DFT results

| Crystal | Symmetry | Functional | Mean atomic volume [Å^3/atom] | observed |
|---|---|---|---|---|
| VErO4 | I41/amd, No. 141 | revTPSS | 13.1 | volume 13.17 Å³/atom (diffraction) |
| Ga3CuK2Se6 | C2/c, No. 15 | r²SCANh | 26.3 | volume 26.18 Å³/atom (293 K, diffraction) |